Calculated properties

Formula	Space group	System	expt.	Theory	Result
CoAuO2	R-3m	-	-	r²SCAN+U	calculated minimum direct energy gap 1.56 eV
ZrW2N4	Cc	-	-	HSE06	calculated minimum direct energy gap 1.57 eV
Cu2TiSe3	C222	-	-	HSE06	calculated minimum direct energy gap 1.52 eV
SrTaNbO4	Pmc21	-	-	HSE06	calculated minimum direct energy gap 2.48 eV
InP	-	no spin	InP (F-43m): density = 4.79 g/cm³ (300 K); InP (cubic (-43m), F-43m): band gap = 1.35 eV	HSEsol	calculated minimum direct energy gap 1.41 eV; density ρ 4.83 g/cm3
Sr2Pb	Pnma	-	-	HSE06	calculated minimum direct energy gap 0.08 eV
Ti2O3F2	Immm	-	-	PBE0	calculated minimum direct energy gap 5.12 eV; density ρ 3.40 g/cm3; ΔE vs. competing phases 23 meV atom⁻¹
scheelite-type HfGeO4	-	-	-	HSE06	calculated minimum direct energy gap 6.36 eV
CuAgAsP3	P21/c	-	-	HSE06	calculated minimum direct energy gap 1.14 eV
Zn(OH)2·H2O	P1	-	-	PBEsol	calculated minimum direct energy gap 3.30 eV
ThOTe	P4/nmm	-	optical gap = 1.45 eV (at an unstated temperature, by optical absorption, on a single crystal)	HSE06	calculated minimum direct energy gap 0.89 eV
ordered K1.5Na0.5Sn2O3	R3	-	-	HSE06	calculated minimum direct energy gap 1.62 eV
cubic antiperovskite Na3HTe	-	-	-	HSE06	calculated minimum direct energy gap 3.74 eV
Cs4Mg3F10	Cmce	-	-	r2SCAN	calculated minimum direct energy gap 7.37 eV
ordered In0.25Al0.75As	Pmn21	-	-	HSE06	calculated minimum direct energy gap 2.21 eV
ordered Cs0.5K0.5I	P4/mmm	-	-	HSE06	calculated minimum direct energy gap 4.78 eV
YTaIr2Sb2	I-42d	-	-	r2SCAN	calculated minimum direct energy gap 1.47 eV
luzonite-type In0.25Ga0.75N	-	-	In0.25Ga0.75N (alloy, P63mc): band gap = 2.55 eV (film, 105 nm, 295 K, optical transmission)	HSE06	calculated minimum direct energy gap 2.19 eV
α-Bi2Ti4O11	-	-	-	HSE06	calculated minimum direct energy gap 3.95 eV
Sr3SnI2	C2/m	-	-	HSE06	calculated minimum direct energy gap 0.90 eV
GaAlAs2	P3m1	-	-	HSE06	calculated minimum direct energy gap 1.61 eV; calculated band-gap energy (incl. SOC) 1.49 eV
FePtSb2Te2	P21	-	-	r2SCAN	calculated minimum direct energy gap 0.59 eV
SrTiSiO5	C2/c	-	-	HSE06+D3	calculated minimum direct energy gap 4.77 eV; calculated band-gap energy (incl. SOC) 4.67 eV; density ρ 4.28 g/cm3; ΔE vs. competing phases -1 meV atom⁻¹
half-Heusler LuNiSb	F-43m	-	-	HSE06	calculated minimum direct energy gap 1.48 eV